Calculated properties

Crystal & Symmetry & System & Theory & Remark & Calculated E$_{gap}$ [eV] & measured \\
\hline
NaBiO$_2$ & C2/c & - & LAK & - & 1.64 & - \\
Zn$_5$Se$_4$Te & I$\bar{4}$m2 & (100) face, 6.1 Å thick layer & HSEsol & - & 2.35 & - \\
Ni (nickel) & - & (001) slab, thickness of about 9 Å, with substitution of the outermost Ni by Ru & GGA-PBE & - & 0.00 & - \\
GeSi$_2$ & C2/m & (100) face, H-passivated thin film, t = 17.5 Å & HSE & - & 1.41 & - \\
trigonal lithium metaniobate & - & (11$\bar{2}$0) face, 5.1 Å thick layer & PBE0@PBE & - & 6.22 & bulk LiNbO3 (R3c): band gap 3.76 eV (powder, diffuse reflectance) \\
antiperovskite Ca$_3$NSb & - & - & GGA-PBE & - & 0.43 & - \\
KTiS$_2$ & R$\bar{3}$m & (11$\bar{2}$0) face, 7.3 Å thick layer & GGA-PBEsol & - & 0.00 & - \\
AlN (aluminium nitride) & - & - & HSE06@PBE & - & 5.54 & band gap 6.2 eV (2H, direct) \\
MnNiAl$_2$ & P4/mmm & (110) face, 5.9 Å thick layer & LDA & - & 0.00 & - \\
NaNO$_2$ (sodium nitrite) & Imm2 & (010) face, 5.4 Å thick layer & PBE0@PBE & - & 5.28 & bulk NaNO2 (Imm2): optical gap 3.22 eV (77 K, optical absorption onset) \\
SnPtS$_2$Se$_2$ & Pm & two-dimensional crystal, N = 2 layers & rev-vdW-DF2 & - & 0.83 & - \\
ZrTiAs$_2$Br$_2$ & P2/m & two-dimensional crystal, 1L nanosheet & LDA & - & 0.00 & - \\
Cd$_6$Te$_3$S$_2$Se & Cm & - & HSE06@PBE & - & 1.24 & - \\
GeMoTe$_3$ & - & two-dimensional crystal & GGA-PBE & not the ground state & 0.00 & - \\
Hf3ZrSe8 & C2/m & sheet, 2 layers & rev-vdW-DF2 & - & 0.45 & - \\
Cu$_2$SO$_4$ (dicopper sulfate) & Fddd & two-dimensional crystal, 1L nanosheet & rVV10 & - & 2.01 & - \\